* TiV6Ga in Amm2: r2SCAN+SOC atomic volume 13.8 A^3/atom
* TaIr in P4/mmm: r²SCAN atomic volume 15.8 A^3/atom; vs experimental value: TaIr (Pmma): volume = 15.47 Å³/atom (diffraction)
* CsRb2TlCl4 in P2/m: GGA-PBEsol atomic volume 35.6 A^3/atom
* La2PtPdP2 in P-6m2: r²SCAN atomic volume 21.1 A^3/atom